[DFT-r2SCAN] Rb2Sc2P2S (I4/mmm): density of states within about 0.2 eV of the Fermi level = 0.275 states/eV per atom
[DFT-PBEsol] MnGe (P213), -1% biaxial strain in the (111) plane: density of states within about 0.2 eV of the Fermi level = 0.742 states/eV per atom, spin polarisation near the Fermi level = 9.38 %, largest spin moment on one atom = 1.965 μB, energy relative to the unstrained cell = 2.393 meV/atom, mean in-plane stress, positive in tension = -2.632 GPa; vs experiment: unstrained MnGe (B20, P213): ordered moment = 1.81 μB (for Mn, neutron powder diffraction)
[DFT-r2SCAN] SnGeS3, sheet, +2% biaxial strain in its plane: ionization energy = 6.07 eV
[DFT-r2SCAN] Sc3Rh2Pt intermetallic (P4/mmm), -3% (001) biaxial strain (remark: doubtful: the k-mesh, or the interpolation on it, may be too coarse): density of states within about 0.2 eV of the Fermi level = 0.369 states/eV per atom, energy relative to the unstrained cell = 21.77 meV/atom, mean in-plane stress, positive in tension = -4.778 GPa
[DFT-PBEsol] LaAg4Al3 (R-3m): volume = 19.1 Å³ per atom
[DFT-HSE06] YF3 (P63/mmc): computed band gap = 9.76 eV
[optPBE-vdW] L12 TiPd3: density of states within about 0.2 eV of the Fermi level = 0.682 states/eV per atom, mean Fermi velocity = 1.947 10⁵ m/s
[DFT-PBEsol] Ni2Cu4Al intermetallic (R3m), -0.8% (0001) biaxial strain (remark: doubtful): spin polarisation near the Fermi level = -21.74 %
[DFT (LDA)] BaNiS2O8 (R-3), in the unit cell of BaNiSe2O8: magnetic moment = 0.17 μB per atom
[DFT-PBEsol] Bi2LaAlO6 (R3): median energy of the optical transitions = 5.762 eV
[DFT-PBEsol] MoSiC2 (R3m): volume = 11.4 Å³ per atom
[DFT-HSE06] Ti2GeAs3 (P-4m2), in the unit cell of Hf2GeAs3: computed band gap = 0.00 eV
[DFT-HSE06] bcc In: density of states within about 0.2 eV of the Fermi level = 0.441 states/eV per atom, mean Fermi velocity = 15.79 10⁵ m/s, elastic constant C11 = 37.69 GPa, elastic constant C12 = 38.45 GPa, elastic constant C44 = 9.24 GPa
[DFT-HSE06] AlGaSSe2 (Cm), Cm-type order, 71% pairs of dissimilar atoms: energy relative to the Cc order = 0.179 meV/atom
[LAK] PtTe2O6F2 (P-3): computed band gap = 0.00 eV
[r2SCAN+D3(BJ)] SNF (P-42_1c): computed smallest direct gap = 3.901 eV